DFT results

VNbC2 (P-6m2, No. 187) ((0001) biaxial strain, ε = -1%) was studied in DFT (PBEsol), where its cell volume per atom equals 9.8 A^3/atom.
VFeNiGe (F-43m) was studied in SevenNet-l3i5 (machine-learned potential), where its bulk modulus K equals 222 GPa.
Within DFT (PBEsol), Rh (Fm-3m, No. 225) (external pressure of 5 GPa) is found to have a cell volume per atom of 13.3 A^3/atom. As measured, Rh (Fm-3m) at ambient pressure has a volume of 13.75 Å³/atom (diffraction).
Within rSCAN, Sn5Ge7Si4 (P3m1, No. 156) is found to have a calculated E_gap of 0.00 eV.